{"formula": "SrAuAl6", "sg": "P4/mmm", "xc": "the RPA on formation and cohesion (on r²SCAN's orbitals)", "RPA cohesive energy [eV/atom]": 3.36, "formation energy E_f at the RPA level [eV/atom]": -0.339}
{"formula": "NaGaH3", "sg": "P2_1/c", "xc": "DFT (r2SCAN)", "calculated VBM–CBM gap [eV]": 3.90}
{"formula": "In2Se2S", "sg": "R3m", "xc": "DFT (r2SCAN)", "modulus of rigidity (G) [GPa]": 13, "Young's modulus E [GPa]": 34}
{"formula": "AsS5Br", "sg": "P1", "xc": "r²SCAN+rVV10", "bulk modulus B_0 [GPa]": 11}
{"formula": "MgMnGe", "sg": "P-62m", "xc": "DFT (r2SCAN)", "ΔE_f [eV/atom]": -0.24}
{"formula": "Li4SeO5", "sg": "C2/c", "xc": "G0W0 with the Bethe-Salpeter equation (from r²SCAN)", "remark": "estimated for the indirect exciton, with the direct one at 5.05 eV", "calculated G0W0+BSE optical gap [eV]": 4.92}
{"formula": "Ti4MoCo", "sg": "Cmmm", "case": "(100) surface", "xc": "DFT (r2SCAN)", "surface energy γ [J m-2]": 2.04}
{"formula": "chalcopyrite MgSiP2", "sg": "I-42d", "xc": "DFT (LDA)", "bulk modulus B_0 [GPa]": 79}
{"formula": "cubic K3Sb", "sg": "Fm-3m", "xc": "r²SCAN+rVV10", "mean atomic volume [Å^3/atom]": 36.8, "lab value": "volume 38.29 Å³/atom (diffraction)"}
{"formula": "RbKSiO3", "sg": "Ama2", "xc": "diffusion Monte Carlo on cohesion (with LDA's fixed nodes, against r²SCAN)", "ΔE_coh (DMC − DFT) [eV/atom]": -0.01}
{"formula": "Mn5Ge3", "sg": "P6_3/mcm", "xc": "DFT (r2SCAN)", "magnetization M [Bohr magnetons per atom]": 1.92, "lab value": "saturation moment per atom 1.56 μB (hexagonal Mn5Si3 (D8_8) type, earlier measurement)"}
{"formula": "NaMn3V4O12", "sg": "Im-3", "xc": "DFT (r2SCAN)", "ΔE_f [eV/atom]": -2.44}
{"formula": "LaIr3Ge2", "sg": "P6/mmm", "case": "(10-11) face", "xc": "DFT (r2SCAN)", "work function Φ [eV]": 4.33}
{"formula": "Ca3AlSb3", "sg": "Pnma", "case": "(1 0 1) face", "xc": "DFT (r2SCAN)", "surface energy γ [J m-2]": 0.57}
{"formula": "Hf2Bi", "sg": "C2/m", "xc": "r²SCAN+D4", "ΔE_f [eV/atom]": -0.22}
{"formula": "ScV3O9", "sg": "C2/c", "xc": "hybrid DFT (HSE06)", "ΔE_f [eV/atom]": -2.70}